First-principles data

MnNb2Te4 (C2/m, No. 12), moments aligned in the same direction
functional: GGA-PBEsol
cell volume per atom: 23 Å3/atom

TeAs2 (P-3m1, No. 164)
functional: LDA
cell volume per atom: 24 Å3/atom

Rb4ZnCdSiSn (Cm, No. 8)
functional: GGA-PBEsol
cell volume per atom: 37 Å3/atom

Pb3CdSeTe3 (Cm), +3% biaxial strain in the (001) plane
functional: r²SCAN
cell volume per atom: 33 Å3/atom

PbAuZr (Pnma, No. 62)
functional: r²SCAN
cell volume per atom: 22 Å3/atom

Au2Pd6V (C2/m, No. 12)
functional: MACE-MPA-0 (machine-learned potential)
cell volume per atom: 16 Å3/atom

γ-InSe (R3m, No. 160), ε_biax = +1.2% in the (10-10) plane
functional: HSE06+D3
cell volume per atom: 31 Å3/atom

Ca4Ni4Si3Ge (R3), +1.5% biaxial strain in the (0001) plane
functional: HISS
cell volume per atom: 19 Å3/atom

Sc2Se3 (Fddd, No. 70), ε_biax = +1% in the (001) plane
functional: HSE
cell volume per atom: 25 Å3/atom

InGaO3 (C2/c)
functional: GGA-PBEsol
cell volume per atom: 12 Å3/atom
experimental value: InGaO3 (P63/mmc): volume = 11.42 Å³/atom (diffraction)

Ni3CoSe4 (P-43m, No. 215), ε_biax = -0.5% in the (110) plane
functional: MACE-MPA-0 (machine-learned potential)
cell volume per atom: 19 Å3/atom

Ta11Cr (Cmmm), at 16 GPa
functional: MACE-MPA-0 (machine-learned potential)
cell volume per atom: 17 Å3/atom

NaSrHfNbO6 (F-43m), +3% biaxial strain in the (001) plane
functional: LAK
cell volume per atom: 14 Å3/atom

Sn2PdBa (Cmcm, No. 63)
functional: r2SCAN+SOC
cell volume per atom: 28 Å3/atom

NpSbSe (P4/nmm, No. 129)
functional: LDA
cell volume per atom: 23 Å3/atom

Pd11Zr9 (I4/m, No. 87), at 8 gigapascals
functional: SevenNet-0 (machine-learned potential)
cell volume per atom: 18 Å3/atom

AlYLa2O6 (R-3, No. 148)
functional: SevenNet-0 (machine-learned potential)
cell volume per atom: 13 Å3/atom

In2Ag2Cu (P-3m1, No. 164)
functional: GGA-PBEsol
cell volume per atom: 19 Å3/atom

PtMo3B4 (Pmmm, No. 47), +1% uniaxial deformation along [100]
functional: PET-OMat-S (machine-learned potential)
cell volume per atom: 10 Å3/atom

AlSc5B2N8 (P3m1, No. 156), at 3 gigapascals
functional: PET-OMAD-S (machine-learned potential)
cell volume per atom: 12 Å3/atom

MgCd2Te3 (C2)
functional: GGA-PBEsol
cell volume per atom: 30 Å3/atom

Au4TiMg (Cmmm, No. 65)
functional: HSE
cell volume per atom: 17 Å3/atom

In2Ca (R-3m, No. 166)
functional: r²SCAN
cell volume per atom: 30 Å3/atom

TaHfYO6 (P-31c, No. 163)
functional: SOGGA11
cell volume per atom: 14 Å3/atom